Computed values

With B3LYP, we obtain for Pb1 Se1 Sn1 Te1 [Pmn2<sub>1</sub>, no. 31] (pressure: 6 GPa) a calculated minimum direct band gap of 1.407 eV.

With LDA, we obtain for Pd2TeSeS2 [Pc] (+3.6% uniaxial strain along [001]) a calculated minimum direct band gap of 0.963 eV.

With PBE0, we obtain for Ba1 Cs2 O12 V4 [P4/mmm, no. 123] a calculated minimum direct band gap of 5.007 eV.

Calculations on ordered Hf<sub>0.5</sub>Zr<sub>0.5</sub>O<sub>2</sub> [P2<sub>1</sub>/c, no. 14] with HSE06@PBE yield a calculated minimum direct band gap of 5.646 eV.

Measurements on AlSb (F-43m) find a smallest direct gap of 2.22 eV (zincblende). With GW (G0W0@PBE), we obtain for AlSb [F-43m] a calculated minimum direct band gap of 2.207 eV.

Calculations on Fe1 H6 Mg1 Pb1 [F-43m, no. 216] (pressure: 12 GPa) with GGA-PBE yield a calculated minimum direct band gap of 0.323 eV.

In experiments on unstrained MgTe (F-43m), the band gap is 3.5 eV (quoted in the Experimental column of Table 1). With GW (G0W0@PBE), we obtain for NiAs-type magnesium telluride (-1% biaxial strain parallel to (10-10)) a calculated minimum direct band gap of 2.991 eV.

With r2SCAN0, we obtain for Ge2 Hf1 N8 Si3 [Pm, no. 6] a calculated minimum direct band gap of 5.055 eV.

Calculations on K2HgO2 [I4/mmm] (-2% biaxial strain in the (110) plane) with GGA-PBE yield a calculated minimum direct band gap of 2.429 eV.

Calculations on As3 La1 O8 [Cm, no. 8] (pressure: 3 GPa) with HSE06@PBE yield a calculated minimum direct band gap of 2.801 eV.

Calculations on Ge3Si [P3m1] with WC (remark: doubtful: the gap is so narrow that the bands may be crossed or inverted) yield a calculated minimum direct band gap of 0.113 eV.

When WMoSe4 (alloy, P63/mmc) is measured, the smallest direct gap is 1.6 eV (80 K, reflectance). With LDA, we obtain for WMoSe4 [P-6m2] a calculated minimum direct band gap of 1.391 eV.

Experiment gives CdSe (F-43m) a band gap of 1.7 eV (zincblende, 300 K). With GW (G0W0@PBE), we obtain for sphalerite-type cadmium selenide a calculated minimum direct band gap of 1.117 eV.

Calculations on ordered AlP<sub>0.5</sub>As<sub>0.5</sub> [P3m1, no. 156] (pressure: 2 GPa) with GW (G0W0@PBEsol) yield a calculated minimum direct band gap of 2.616 eV.

Calculations on Ca1 Mg1 Te2 [P3m1, no. 156] (+1.2% biaxial strain parallel to (0001)) with WC yield a calculated minimum direct band gap of 2.170 eV.

When CaTiO3 (orthorhombic perovskite, Pnma) is measured, the smallest direct gap is 3.5 eV (Gamma-Gamma, approximate). Calculations on CaTiO3 [P4mm] with HSEsol yield a calculated minimum direct band gap of 4.453 eV.

With HSE, we obtain for Ge1 Hf1 Ni1 [F-43m, no. 216] a calculated minimum direct band gap of 1.679 eV.

When Sb4S3Se3 (alloy, Pnma) is measured, the band gap is 1.33 eV (nanostructure, optical absorption). Calculations on Sb4S3Se3 [Pm] (+1.2% biaxial strain in the (001) plane) with PBE+D3(BJ) yield a calculated minimum direct band gap of 0.913 eV.

When unstrained CdSnO3 (Pnma) is measured, the optical gap is 3.0 eV (at an unstated temperature). Calculations on cadmium metastannate [R32, no. 155] (-1.5% biaxial strain parallel to (0001)) with HSE yield a calculated minimum direct band gap of 2.202 eV.

Calculations on Ag1 C2 Li3 O6 [C2/m, no. 12] (pressure: 12 GPa) with GGA-PBE yield a calculated minimum direct band gap of 2.395 eV.

With GW (G0W0@PBEsol), we obtain for barium aluminum tantalate [P4/mmm, no. 123] a calculated minimum direct band gap of 2.953 eV.

Calculations on Ge3 Se3 Sn1 Te1 [Pm, no. 6] (+1.6% biaxial strain parallel to (001)) with LDA yield a calculated minimum direct band gap of 0.498 eV.

With PBE0@PBE, we obtain for Hf1 O3 Sn1 [Pm-3m, no. 221] a calculated minimum direct band gap of 3.394 eV.

In the lab, unstrained TiO2 (rutile, P42/mnm) shows a smallest direct gap of 3.2 eV. With HSEsol, we obtain for rutile TiO2 [P42/mnm] (+1.2% uniaxial strain along [001]) a calculated minimum direct band gap of 3.241 eV.

Experiment gives RbH (Fm-3m) an optical gap of 4.91 eV (at an unstated temperature, by optical transmission). With GGA-PBE, we obtain for rocksalt rubidium hydride a calculated minimum direct band gap of 2.897 eV.

With PBE0@PBE, we obtain for Ge2 N4 Si1 [Cc, no. 9] a calculated minimum direct band gap of 4.979 eV.

Calculations on O4 Sn1 Zr1 [C2, no. 5] (with the lattice vectors of GeSnO<sub>4</sub>) with mBJ yield a calculated minimum direct band gap of 4.526 eV.

Experimentally, unstrained Si3N4 (cubic spinel, Fd-3m) has a band gap of 4.8 eV (powder, soft X-ray absorption and emission spectroscopy). With HSE06@PBE, we obtain for beta-silicon nitride ((10-10) biaxial strain, ε<sub>∥</sub> = -2.25%, ε<sub>⊥</sub> = 0) a calculated minimum direct band gap of 6.335 eV.

With HSE06@PBE, we obtain for SnCSiO6 [P2] a calculated minimum direct band gap of 4.768 eV.

Calculations on Ag1 Li1 O6 Ta2 [Cmmm, no. 65] (with the lattice vectors of NaLiTa<sub>2</sub>O<sub>6</sub>) with HSE06@PBE yield a calculated minimum direct band gap of 3.534 eV.

With PBE0@PBE, we obtain for a sheet of ordered W<sub>0.5</sub>Mo<sub>0.5</sub>Te<sub>2</sub> a calculated minimum direct band gap of 2.360 eV.

Calculations on Al2 Ga1 In1 P4 [P-42m, no. 111] with GGA-PBE yield a calculated minimum direct band gap of 1.561 eV.